Computed values

* thallium mercury fluoride (Tl₂HgF₆) (space group P4/nmm): r²SCAN volume per atom 20 Å³ per atom
* rubidium sodium manganese nitride (RbNaMn₂N₄) (space group R3): r²SCAN theoretical band gap E_g 0.0 eV
* anti-CdCl2-type caesium oxide: r2SCAN+rVV10 volume per atom 32 Å³ per atom [measured: volume 33.10 Å³/atom (diffraction)]
* VLi₂O₃Cl (space group C2/m): r2SCAN+rVV10 crystallographic density D_x 2.59 g/cm^3, E_coh per atom 4.97 eV/atom
* Sc3Ni2Si (space group Cmcm): r²SCAN E_form -0.6 eV/atom
* thallium silver indium telluride (Tl₂Ag₃InTe₄) (space group P2₁/m): r2SCAN+rVV10 crystallographic density D_x 7.46 g/cm^3, signed distance to the hull of all other phases (positive above) 42 meV/atom, E_coh per atom 2.94 eV/atom
* BaO₂ (barium peroxide) (space group P6₃/mmc): r²SCAN crystallographic density D_x 4.75 g/cm^3, signed distance to the hull of all other phases (positive above) 65 meV/atom, E_coh per atom 4.59 eV/atom [measured: BaO2 (tetragonal, I4/mmm): density 5.43 g/cm³]
* Fe₃MoS₆O₂₄ (space group R3): HSE06 HSE06 band gap 1.09 eV
* lithium ruthenium oxide (Li₃RuO₄) (space group I4̄3m): a study of an altermagnet's splitting in HSE06 (with r2SCAN's k-mesh correction) (remark: from a coarse k-mesh) mean AM spin splitting at the HSE06 level 0.047 eV
* Be4MnN4F (space group I-4), transition: Curie: r2SCAN linear response, Monte Carlo linear-response Curie temperature T_C 60 K
* LaK₂IO₆ (space group Fm3̄m): r2SCAN+rVV10 crystallographic density D_x 4.81 g/cm^3, E_coh per atom 4.38 eV/atom
* wurtzite manganese(II) oxide (space group P6₃mc): r2SCAN+U, averaged at 300 K average hole effective mass 2.54 m_0
* RbCoS2 (space group I-4m2): r²SCAN volume per atom 23 Å³ per atom
* zircon-type tantalum borate: GGA-PBE net spin moment 0.0 μB per atom
* barium iron ruthenium oxide (Ba₂FeRuO₆) (space group R3̄m): r²SCAN E_form -2.2 eV/atom
* AgI (space group P321): r²SCAN crystallographic density D_x 5.96 g/cm^3, E_coh per atom 2.32 eV/atom [measured: AgI (phase not stated): density 5.7 g/cm³ (298 K), cohesive energy 108.3 kcal/mol (experimental atomization energy per formula unit)]
* sodium indium selenide (NaIn₃Se₄) (space group I422): HSE06 theoretical band gap E_g 2.0 eV
* lead bismuth titanium oxide (PbBi₂TiO₆) (space group P2₁): r²SCAN theoretical band gap E_g 3.1 eV
* cobalt hydride (Co₆H) (space group C2/m): r²SCAN crystallographic density D_x 8.72 g/cm^3, E_coh per atom 4.33 eV/atom, electronic density of states at the Fermi level N(E_F) 0.615 per eV per atom
* rubidium lithium chromium oxide (RbLiCr₂O₄) (space group R3̄m): HSE06 decrease in HSE06 E_g on switching to the FM configuration 0.51 eV, E_g (HSE06, FM) 3.66 eV
* V₂MnRb₂O₆Cl₂ (space group Cm): r2SCAN+U highest magnetic moment on any atom 4.10 Bohr magnetons, saturation magnetization 0.00 T, ferromagnetic stabilization energy relative to the lowest competing magnetic order -22 meV per magnetic atom
* barium manganese bismuth arsenide (BaMnBiAs) (space group I4/mmm): r²SCAN theoretical band gap E_g 0.0 eV
* CsHgI2Br (space group Pbam): r2SCAN+rVV10 E_form -1.0 eV/atom
* mercury tungsten molybdenum fluoride (Hg₂WMoF₆) (space group Fm3̄m): GGA-PBE highest magnetic moment on any atom 1.69 Bohr magnetons, saturation magnetization 0.00 T, ferromagnetic stabilization energy relative to the lowest competing magnetic order -210 meV per magnetic atom